Simulation summary

| Crystal | Symmetry | experiment | Theory | Result |
|---|---|---|---|---|
| beta-NaFeO2-type lithium thioindate | - | - | BLYP | energy of formation -1.04 eV per atom |
| spinel silver tungstate | - | band gap 3.21 eV (powder, diffuse reflectance) | PBEsol | calculated band gap 1.48 eV |
| LaV2Al20 | Fd-3m | a = 14.622 Å (diffraction) | PBE0 | lattice constant a 14.492 Å |
| hcp scandium | P6_3/mmc | a = 3.31, c = 5.26 Å (hcp, 298 K) | r2SCAN0 | lattice constant a 3.290 Å; lattice constant c 5.355 Å |
| Ru3Sn7 | Im-3m | volume 20.46 Å³/atom (293 K, diffraction) | vdW-DF-cx | volume 20.5 Å³ per atom |
| molybdenum diiodide (MoI2) | Cmce | - | optB86b-vdW | calculated least direct gap 1.63 eV |
| Pt2Al3 | P-3m1 | - | rev-vdW-DF2 | volume 16.1 Å³ per atom |
| α-sodium metavanadate | - | formation enthalpy -1147 kJ/mol (monoclinic, 298 K) | HSE06 | energy of formation -2.38 eV per atom |
| ICl | P21/c | - | r2SCAN+D3 | lattice constant a 12.010 Å; lattice constant b 4.338 Å; lattice constant c 11.736 Å; cell angle β 115.92 degrees |
| Rb3Ta2AsS11 | Cc | - | vdW-DF-cx | lattice constant a 14.412 Å; lattice constant b 12.776 Å; lattice constant c 9.541 Å; cell angle β 98.97 degrees |
| CaPtO3 | Cmcm | - | AM05 | elastic constant C33 318 GPa; elastic constant C44 64.1 GPa; elastic constant C66 81.6 GPa |
| rock-salt cesium fluoride | - | bulk modulus 25 GPa | B3LYP | bulk modulus 21 GPa |